First-principles data

Task: estimate the SG4 result for LiLuPtSn (No. 216).
Answer: bulk modulus 111 GPa

Q: What does r2SCAN meta-GGA give for Y3LiAl2 (No. 123) (on the lattice of Sc3LiAl2)?
A: The minimum optical phonon frequency ω_min at the Γ point (imaginary modes negative) is 98.03 cm^-1.

Q: What does MS2 give for TiCu2Al (P4mm)?
A: The density of states within about 0.2 eV of the Fermi energy is 0.589 states/eV per atom and the average Fermi velocity is 3.880 10⁵ m/s.

Q: What does r²SCAN+D3(BJ) give for 3R-NbS2 (+1.5% shear strain between [11-20] and [1-100])?
A: The minimum optical phonon frequency ω_min at the Γ point (imaginary modes negative) is 218.5 cm^-1.

Q: What does HSE06 hybrid DFT give for CaIrSn (P4/nmm) (+1.5% biaxial strain in the (001) plane)?
A: The minimum optical phonon frequency ω_min at the Γ point (imaginary modes negative) is 89.34 cm^-1.

Task: estimate the HSE06 hybrid DFT result for CsPN2 (No. 227).
Answer: calculated E_g 4.20 eV

Task: estimate the DFT (PBEsol) result for MnCo2Al (No. 225) (+2.4% biaxial strain in the (111) plane, other dimensions held).
Answer: magnetic moment 1.01 μB per atom
When unstrained MnCo2Al (Fm-3m) is measured, the saturation moment per atom is 0.99 μB (polycrystal, 5 K, SQUID magnetometry).

Task: estimate the HSE06 hybrid DFT result for CaAu2Sn2 (No. 139).
Answer: V/N 24.7 Å^3/atom

Task: estimate the r2SCAN meta-GGA result for KLi2F3 (No. 71) (-0.8% biaxial strain in the (010) plane).
Answer: calculated E_g 8.29 eV

Q: What does HSE06 hybrid DFT give for PdAu2In (No. 216)?
A: The V/N is 17.5 Å^3/atom.

Q: What does rVV10 give for Ag2TeF6 (No. 148)?
A: The E_f is -1.63 eV atom⁻¹.

Task: estimate the WC result for Cu2B2STeSe2 (C2) (remark: doubtful: it includes the strain energy of another functional's geometry).
Answer: E_f -0.09 eV atom⁻¹